| formula | space group | system | method | result | experimental value |
|---|---|---|---|---|---|
| Fe3Ni | Cmmm | - | PBEsol+SOC | density of states within about 0.2 eV of the Fermi level 1.029 states/eV per atom; largest spin moment on one atom 2.506 μB; largest orbital moment on one atom, in size 0.053 μB | - |
| rock-salt HgTe | - | at 2 GPa | MACE-MPA-0 (machine-learned potential) | volume 28 Å³ per atom | HgTe (F-43m) at ambient pressure: volume = 33.85 Å³/atom (diffraction) |